Calculations on HfSiO4 (P-421m) with GGA-PBEsol yield a V/N of 10.0 Å³ per atom. As measured, HfSiO4 (I41/amd) has a volume of 10.73 Å³/atom (diffraction).
Calculations on tetragonal PbTiO3 with SevenNet-l3i5 (machine-learned potential) yield a V/N of 14.1 Å³ per atom. When it is measured, the volume is 12.67 Å³/atom (158 K, diffraction).
With PET-OMat-S (machine-learned potential), we obtain for ZnCr2O4 (I41/amd) (+2.25% biaxial strain in the (001) plane) a V/N of 11.1 Å³ per atom. Experiment gives unstrained ZnCr2O4 (Fd-3m) a volume of 10.32 Å³/atom (298 K, diffraction).
With GGA-PBE, we obtain for MnS (R-3m) ((0001)-plane biaxial strain: -1.5%) a V/N of 16.6 Å³ per atom. As measured, unstrained MnS (F-43m) has a volume of 21.95 Å³/atom (diffraction).